First-principles data

Experiment gives unstrained ZnS (F-43m) a volume of 19.09 Å³/atom (diffraction). We ran PET-OMat-S (machine-learned potential) on cubic ZnS (+0.75% biaxial strain in the (110) plane) and found that its volume is 20.4 Å³/atom.
We ran DFT (PBE) on Dy2Sm3Mn3C (dysprosium samarium manganese carbide) (P63/mcm) and found that its volume is 23.6 Å³/atom.
We ran DFT (r2SCAN) on Ti3Ta5C4 (titanium tantalum carbide) (P3m1) and found that its volume is 13.4 Å³/atom.
When Au2In (P63/mmc) is calculated with SevenNet-l3i5 (machine-learned potential), the volume is 19.7 Å³/atom.
In experiments on unstrained CsO (Immm), the volume is 26.11 Å³/atom (diffraction). We ran PET-OMat-S (machine-learned potential) on CsO (cesium oxide) (Immm) (+1% uniaxial strain along [001]) and found that its volume is 27.6 Å³/atom.
Measurements on CdO (Fm-3m) find a volume of 12.94 Å³/atom (diffraction). When CdO (cadmium oxide) (P4/nmm) is calculated with DFT (LDA), the volume is 12.4 Å³/atom.
We ran DFT (PBEsol) on MoTaCN (Pmm2) and found that its volume is 10.5 Å³/atom.
When Li2BiSbO6 (R3) (+0.8% biaxial strain in the (0001) plane) is calculated with DFT (PBEsol), the volume is 12.1 Å³/atom.
We ran DFT (PBE) on Sc4InAlN6 (C2/m) and found that its volume is 11.3 Å³/atom.
When Pb2ZrSnO6 (lead zirconium tin oxide) (P4/mmm) (at 4 GPa) is calculated with DFT (r2SCAN), the volume is 13.7 Å³/atom.
When MnFeB2 (P21/m) (+1% biaxial strain in the (001) plane) is calculated with DFT (PBEsol), the volume is 8.0 Å³/atom.
We ran SevenNet-0 (machine-learned potential) on Nd2CuS4 (neodymium copper sulfide) (I4/mmm) and found that its volume is 21.3 Å³/atom.
When ZrFeN2Cl (F222) is calculated with SevenNet-l3i5 (machine-learned potential), the volume is 15.5 Å³/atom.
We ran DFT (PBE) on MgB2ZrO6 (R-3) and found that its volume is 10.2 Å³/atom.
In the lab, unstrained CdTe (F-43m) shows a volume of 34.01 Å³/atom (diffraction). We ran bond-order (force field) on sphalerite-type CdTe (+3% biaxial strain in the (111) plane) and found that its volume is 35.4 Å³/atom.
When Sr2ZrTiO6 (strontium zirconium titanium oxide) (P4/mmm) (at 4 GPa) is calculated with PET-MAD-S 1.6 (machine-learned potential), the volume is 12.8 Å³/atom.
When the Ni-Cu compound Ni2Cu5 (R-3m) is calculated with SevenNet-0 (machine-learned potential), the volume is 11.4 Å³/atom.
When PbCaTi2O6 (lead calcium titanium oxide) (P4/mmm) (at 8 GPa) is calculated with PET-OMat-S (machine-learned potential), the volume is 11.6 Å³/atom.
When Al (Fm-3m) is measured, the volume is 16.41 Å³/atom (diffraction). We ran DFT (PBE) on Al (Fm-3m) and found that its volume is 16.4 Å³/atom.
We ran WC on NbRuCN (P-6m2) and found that its volume is 12.0 Å³/atom.
We ran PBE+U on CrSrGeO5 (C2/c) and found that its volume is 12.8 Å³/atom.
We ran DFT (PBE) on zinc-blende SiGe and found that its volume is 22.1 Å³/atom.
We ran DFT (PBE) on W3GaN (tungsten gallium nitride) (Pm-3m) and found that its volume is 13.9 Å³/atom.
We ran r2SCAN+D3(BJ) on WMoS2Se2 (P-6m2) (+0.5% biaxial strain in the (0001) plane) and found that its volume is 19.3 Å³/atom.
When GaAlAs2 (Cm) (+1% biaxial strain in the (001) plane) is calculated with DFT (PBEsol), the volume is 23.3 Å³/atom.
Experimentally, Li2AgGe (R-3m) has a volume of 15.20 Å³/atom (150 K, diffraction). We ran PET-OMAD-S (machine-learned potential) on Li2AgGe (R-3m) and found that its volume is 14.8 Å³/atom.
As measured, KAgO (I-4m2) has a volume of 22.34 Å³/atom (diffraction). When KAgO (potassium silver oxide) (F-43m) is calculated with RPBE, the volume is 20.7 Å³/atom.
We ran DFT (PBE) on Ni4Si3Ge (Pm) (-0.75% biaxial strain in the (010) plane) and found that its volume is 12.5 Å³/atom.
When RuCo3Si8 (ruthenium cobalt silicide) (C2/m) (at 3 GPa) is calculated with GFN1-xTB (tight binding), the volume is 14.1 Å³/atom.
When PdSb (P63/mmc) at ambient pressure is measured, the volume is 20.10 Å³/atom (diffraction). When sudburyite (PdSb) (P63/mmc) (at 4 GPa) is calculated with DFT (PBEsol), the volume is 19.5 Å³/atom.
As measured, unstrained Ba2BiSbO6 (Fm-3m) has a volume of 15.79 Å³/atom (diffraction). We ran SevenNet-0 (machine-learned potential) on Ba2BiSbO6 (Fm-3m) (+1% uniaxial strain along [111]) and found that its volume is 16.4 Å³/atom.
When LaNbS4 (lanthanum niobium sulfide) (I-4m2) (at 3 GPa) is calculated with DFT (PBE), the volume is 27.2 Å³/atom.